Q: What does r2SCAN+D4 give for a neutral native sulfur interstitial in In2Ga3P3S3 [Pm, No. 6] (33-atom host supercell, chemical potentials taken from the elemental phases)?
A: The defect formation energy is 0.6 eV.

Q: What does r2SCAN give for a neutral Zn vacancy in Mg3ZnGa4 [P-1] (32-atom cell)?
A: The near-Fermi-level density of states (DOS, window half-width ≈ 0.4 eV) is 0.330 states/eV per atom.

Q: What does SevenNet-l3i5 (machine-learned potential) give for intermetallic Mg2Pd4Sn3 [C2/m, No. 12]?
A: The min. optical phonon freq. at Γ (imag. as negative) is 40.26 cm^-1.

Q: What does r2SCAN give for silicon incorporated on the germanium sublattice in YAlGeO5 [Pbam, No. 55] (1 in every 4 substituted)?
A: The cell parameter a is 7.204 Å, the b lattice parameter is 8.302 Å, the unit-cell edge length c is 5.584 Å, the avg. dopant–NN distance (5 neighbors) is 1.751 Å and the per-atom volume change ΔV/V0 is -1.402 %.

Task: estimate the r2SCAN+D4 result for nitrogen incorporated on the oxygen sublattice (site 3 of 4) in copper indium gallium oxide (Cu4In3GaO8) [P2/m, No. 10] (1 in every 16 substituted).
Answer: M_tot per cell 1 μB and maximum spin magnetic moment on a single atom 0.180 μB

Q: What does SevenNet-0 (machine-learned potential) give for ordered OsSi0.75Ge0.25 [R3, No. 146]?
A: The polycrystalline shear wave velocity is 1.577 km s⁻¹ and the Debye characteristic temperature from elastic data is 220.9 K.

Q: What does PBEsol give for intermetallic MnPd10 [C2/m, No. 12]?
A: The bulk modulus B is 195 GPa.

Task: estimate the LDA result for a neutral In vacancy (site 2 of 4) in In3Se2S2 [R3m] (28-atom cell, from the pure elements) (remark: doubtful: it includes the strain energy of another functional's geometry).
Answer: defect formation energy 1.2 eV

Q: What does r2SCAN give for a neutral vacant niobium site in niobium nickel silicide (Nb2Ni3Si) [R-3m, No. 166] (24-site supercell)?
A: The average outward relaxation of the first-neighbor shell around the defect is -0.041 Å and the largest atomic shift in the host crystal is 0.217 Å.

Task: estimate the evGW@r2SCAN result for Ag2Al2S3O [C2].
Answer: calculated bandgap 3.7 eV

Q: What does r2SCAN give for zinc incorporated on the aluminum sublattice (next to 6 Al, 2 Co, 2 Ir and 4 Ni) in intermetallic IrCoNi4Al6 [Fmm2, No. 42] (1 in every 12 substituted)?
A: The near-Fermi-level density of states (DOS, window half-width ≈ 0.4 eV) is 0.461 states/eV per atom.

Task: estimate the PBEsol result for the (11-20) surface plane of platinum nickel silicide (Pt2NiSi4) [R-3m, No. 166] (thickness t = 3.8 Å).
Answer: surface formation energy 1.4 J/m²

Task: estimate the PBEsol result for the (110) surface of MgZrIrAl [F-43m] (11.3 Å film).
Answer: surface formation energy 1.8 J/m²

Q: What does r2SCAN+D3(BJ)-ATM give for a neutral native nitrogen interstitial in indium gallium aluminum nitride (InGa6AlN8) [P3m1, No. 156] (48-atom host supercell, chemical potentials taken from the elemental phases)?
A: The defect formation energy is 4.2 eV.

Task: estimate the PBEsol result for Ca substituting for K in KIn2ClBr2 [I4/mmm] (1 in 5).
Answer: optical reflectivity at a wavelength of 589 nm 17.99 %, n at 589 nm 2.419, absorption index k at 589 nm 0.330, n at 193 nm 1.486 and absorption index k at 193 nm 1.154

Task: estimate the r2SCAN+D3(BJ)-ATM result for an isolated sheet of ZrP2O6F2 [P-3m1, No. 164] (3 layers thick).
Answer: ionization potential (IP) 8.3 eV

Q: What does optB88-vdW give for the (11-20) surface of AgInSn [R3m] (5.0 Å film) (remark: doubtful: it includes the strain energy of another functional's geometry)?
A: The surface formation energy is 0.5 J/m².

Task: estimate the PBEsol result for the (010) intermetallic Ca2CdBi2 surface [Cmc2_1, No. 36] (thickness t = 17.5 Å).
Answer: ionization potential (IP) 3.1 eV

Task: estimate the HSE06 result for gallium incorporated on the aluminum sublattice in AlBP2 [Pmn2_1, No. 31] (1 in every 8 substituted).
Answer: calculated widest band gap in the vicinity of the Fermi level 1.135 eV and calculated energy gap between occupied and unoccupied states 1.135 eV

Task: estimate the r2SCAN result for the (110) surface of CeN [Fm-3m] (7.1 Å film).
Answer: average nearest-neighbor distance ⟨dNN⟩ 2.287 Å, distance between the top and bottom atomic planes of the slab 5.317 Å and min. internuclear distance 2.260 Å

Task: estimate the PBEsol result for intermetallic DyCuAl [P-62m, No. 189].
Answer: V/N 18 Å3/atom

Q: What does r2SCAN give for nickel incorporated on the ruthenium sublattice in intermetallic Hf2MoRu [P4/mmm, No. 123] (1 in every 8 substituted)?
A: The near-Fermi-level density of states (DOS, window half-width ≈ 0.4 eV) is 0.841 states/eV per atom.

Q: What does r2SCAN give for niobium incorporated on the tungsten sublattice in strontium calcium tungsten nitride (Sr2CaWN4) [Pmn2_1, No. 31] (1 in every 4 substituted)?
A: The M_tot per cell is 1 μB and the maximum spin magnetic moment on a single atom is 0.347 μB.

Q: What does HISS give for the (110) intermetallic Mn2Zn5 surface [C2/c, No. 15] (thickness t = 8.6 Å) (remark: not the ground state; doubtful)?
A: The spin polarization around the Fermi energy is -17.41 %.

Q: What does SevenNet-l3i5 (machine-learned potential) give for gallium incorporated on the platinum sublattice in intermetallic PtPd3 [P-6m2, No. 187] (1 in every 9 substituted)?
A: The substitutional energy is -1.8 eV.

Q: What does r2SCAN give for Rb4Mg2IClBr6 [C2/m, No. 12]?
A: The E_f is -2.0 eV per atom.

Task: estimate the HSE06 result for a slab model of the (100) surface of barium titanium nickel arsenide (BaTiNiAs2) (roughly 12 Å in thickness, outermost Ti sites occupied by Ta).
Answer: magnetic moment 0.2 μ_B/atom

Task: estimate the HSE06+D3 result for an isolated sheet of WMoS2Se2 [C2/m, No. 12] (2 layers thick).
Answer: calculated bandgap 2.1 eV
Experimentally, WMoS2Se2 (alloy, P63/mmc) has an optical gap of 1.74 eV (nanostructure, UV-Vis absorbance).

Task: estimate the r2SCAN+rVV10+SOC result for P substituting for Se in PbSnSSe [P21/m] (1 in 8) (remark: doubtful: it includes the strain energy of another functional's geometry).
Answer: substitutional energy 1.2 eV

Task: estimate the HSE06 result for a neutral indium antisite on the aluminum site in InAlB2P4 [Pmm2, No. 25] (32-site supercell).
Answer: calculated widest band gap in the vicinity of the Fermi level 1.153 eV and calculated energy gap between occupied and unoccupied states 1.153 eV

Q: What does vdW-DF-cx give for a slab model of the (110) surface of intermetallic Sc2NiGa (approximately 9 Å thick, indexed in the ordered unit cell, with Pd on the outermost Ni sites)?
A: The calculated bandgap is 0.0 eV.

Q: What does PBEsol give for a neutral vacant iridium site (site 1 of 4) in intermetallic Cr2Ir9Ni [P4/mmm, No. 123] (48-atom host supercell, chemical potentials taken from the elemental phases)?
A: The defect formation energy is 2.5 eV.